DFT results

rev-vdW-DF2 gives SnZrS3Te (space group P3m1) a volume of 25 Å³ per atom.
PET-OMat-S (machine-learned potential) predicts that Nb4Mo3Ru2 (space group P-3m1) has a volume of 16 Å³ per atom.
PET-OMat-S (machine-learned potential) gives UCo2Ge2 (space group I4/mmm) a volume of 16 Å³ per atom. When UCo2Ge2 (I4/mmm) is measured, the volume is 15.81 Å³/atom (diffraction).
PBEsol predicts that TiV3In2Si2 (space group P3m1) has a volume of 17 Å³ per atom.
PBEsol gives IrCuCdGa (space group I-4m2) a volume of 15 Å³ per atom.
r2SCAN predicts that ThSi2-type YSi2 (space group I41/amd) (+1% biaxial strain in the (110) plane) has a volume of 19 Å³ per atom. Experimentally, unstrained YSi2 (P6/mmm) has a volume of 17.71 Å³/atom (diffraction).
r2SCAN gives Hf2Ir2Co2InSn (space group P-4m2) a volume of 16 Å³ per atom.
r2SCAN+D3(BJ) gives IrNO2F6 (space group Cmmm) a volume of 13 Å³ per atom.
r2SCAN+rVV10 predicts that Pb4MnSe2Te3 (space group I4mm) (+2.4% biaxial strain in the (001) plane) (remark: not the ground state) has a volume of 32 Å³ per atom.
PBEsol gives Mg3Hg2Zn3S8 (space group P3m1) a volume of 22 Å³ per atom.
PET-OMAD-S (machine-learned potential) gives VNiGe (space group P-6m2) a volume of 12 Å³ per atom.
PBEsol predicts that Ni9GeSb2 (space group P4/mmm) ([001] axis strained uniaxially by -2%) has a volume of 12 Å³ per atom.